Simulation summary

Calculations on BiNbNiO₅ (Pm) with r²SCAN+rVV10 yield a volume of 14 Å³ per atom.

With r²SCAN+rVV10, we obtain for AsKSr (P4/nmm) a volume of 37 Å³ per atom.

Calculations on potassium bromoplatinite (P4/mmm) with r²SCAN yield a volume of 34 Å³ per atom.

With r²SCAN, we obtain for potassium fluoride (Cmcm) a volume of 17 Å³ per atom. Experimentally, KF (Fm-3m) has a volume of 19.11 Å³/atom (diffraction).

With r²SCAN, we obtain for K₂MgS₄Sn (P2/m) a volume of 23 Å³ per atom.

With HSE06, we obtain for strontium gallium tantalate (I4/m) a volume of 12 Å³ per atom. As measured, it has a volume of 12.27 Å³/atom (298 K, diffraction).

Calculations on CsF₃Hf₂Se₃ (P3̄) with r²SCAN+rVV10 yield a volume of 24 Å³ per atom.

With PBEsol, we obtain for AuAsTe4 (P2/m) a volume of 26 Å³ per atom.